First-principles data

cubic indium phosphide (#216)
functional: PET-OMAD, harmonic, on a structure that the potential relaxed and DFT didn't
remark: without LO-TO splitting
highest zone-center phonon: 295 cm-1
experiment: highest zone-centre phonon 305 cm⁻¹ (zinc blende, single crystal, 300 K, Raman scattering)

hexagonal copper(II) sulfide
functional: r2SCAN+D4
remark: without LO-TO splitting
highest zone-center phonon: 458 cm-1
experiment: CuS (P63/mmc): highest zone-centre phonon 475 cm⁻¹ (film, Raman spectroscopy)

312 MAX phase C<sub>2</sub>GeTi<sub>3</sub>
functional: r2SCAN-L
remark: without LO-TO splitting
highest zone-center phonon: 664 cm-1
experiment: highest zone-centre phonon 664 cm⁻¹ (highest Raman-active mode, A1g, Raman spectroscopy)

delafossite cuprous chromite
functional: vdW-DF3-opt2
remark: without LO-TO splitting
highest zone-center phonon: 672 cm-1
experiment: highest zone-centre phonon 703 cm⁻¹ (3-layer polytype, powder, Raman)

corundum-type chromia
functional: PBE
remark: without LO-TO splitting
highest zone-center phonon: 616 cm-1

B1 lithium hydride
functional: r2SCAN0
remark: without LO-TO splitting
highest zone-center phonon: 614 cm-1
experiment: highest zone-centre phonon 592 cm⁻¹ (zone-centre TO phonon)

orthorhombic GdFeO3 (Pnma)
functional: revPBE+D3
remark: without LO-TO splitting
highest zone-center phonon: 564 cm-1
experiment: highest zone-centre phonon 640.5 cm⁻¹ (powder, 80 K, Raman)

rock-salt potassium bromide
functional: PET-OMat, harmonic, on a structure that the potential relaxed and DFT didn't
remark: without LO-TO splitting
highest zone-center phonon: 100 cm-1
experiment: KBr (Fm-3m): highest zone-centre phonon 115 cm⁻¹ (film, far-infrared transmission)

orthorhombic aluminum tungstate
functional: r2SCAN
remark: without LO-TO splitting
highest zone-center phonon: 1059 cm-1

platinum diselenide (PtSe<sub>2</sub>) (#164)
functional: r2SCANh
remark: without LO-TO splitting
highest zone-center phonon: 237 cm-1

inverse spinel NiFe2O4 (Imma)
functional: r2SCAN+rVV10
remark: without LO-TO splitting
highest zone-center phonon: 681 cm-1
experiment: NiFe2O4 (inverse spinel, Fd-3m): highest zone-centre phonon 704 cm⁻¹ (single crystal, 300 K, polarized Raman spectroscopy)

rock-salt europium selenide (#225)
functional: PBE0
remark: without LO-TO splitting
highest zone-center phonon: 120 cm-1
experiment: zone-centre TO phonon 134 cm⁻¹ (cubic, 2 K, IR measurement)

Ba3V2O8 (R-3m)
functional: AM05
remark: without LO-TO splitting
highest zone-center phonon: 858 cm-1

Sc3CrO6 (R-3)
functional: revPBE+D3
remark: without LO-TO splitting
highest zone-center phonon: 681 cm-1

corundum-type Mg<sub>4</sub>O<sub>9</sub>Ta<sub>2</sub>
functional: HSEsol
remark: without LO-TO splitting
highest zone-center phonon: 840 cm-1
experiment: highest zone-centre phonon 823 cm⁻¹ (powder, 84 K, Raman scattering)

MnWO4 (P2/c)
functional: vdW-DF2
remark: without LO-TO splitting
highest zone-center phonon: 764 cm-1
experiment: highest zone-centre phonon 885 cm⁻¹ (wolframite, 298 K, highest Raman-active mode, Ag; infrared modes not listed, Raman spectroscopy)

3R-copper indium oxide
functional: vdW-DF3-opt2
remark: without LO-TO splitting
highest zone-center phonon: 644 cm-1
experiment: highest zone-centre phonon 678 cm⁻¹ (3-layer polytype, powder, Raman)

tellurobismuthite (bismuth telluride)
functional: rVV10
remark: without LO-TO splitting
highest zone-center phonon: 133 cm-1
experiment: highest zone-centre phonon 134 cm⁻¹ (tetradymite, Raman spectroscopy)

rock-salt calcium selenide (#225)
functional: rev-vdW-DF2
remark: without LO-TO splitting
highest zone-center phonon: 182 cm-1
experiment: highest zone-centre phonon 168 cm⁻¹ (single crystal, infrared reflection)

lithium trivanadate (LiV<sub>3</sub>O<sub>8</sub>) (#11)
functional: BLYP
remark: without LO-TO splitting
highest zone-center phonon: 1007 cm-1

sodium trititanate (Na<sub>2</sub>Ti<sub>3</sub>O<sub>7</sub>) (#11)
functional: r2SCAN
remark: without LO-TO splitting
highest zone-center phonon: 910 cm-1

2H-tungsten diselenide
functional: r2SCANh
remark: without LO-TO splitting
highest zone-center phonon: 315 cm-1
experiment: highest zone-centre phonon 310 cm⁻¹ (resonant Raman scattering)

silicon pyrophosphate (SiP<sub>2</sub>O<sub>7</sub>) (#205)
functional: optB88-vdW
remark: without LO-TO splitting
highest zone-center phonon: 1310 cm-1
experiment: highest zone-centre phonon 1234 cm⁻¹ (cubic, polycrystal, Ag mode, Raman spectroscopy)

cesium silver bismuth bromide double perovskite
functional: r2SCAN-L
remark: without LO-TO splitting
highest zone-center phonon: 173 cm-1
experiment: highest zone-centre phonon 177 cm⁻¹ (by Raman spectroscopy, on a single crystal)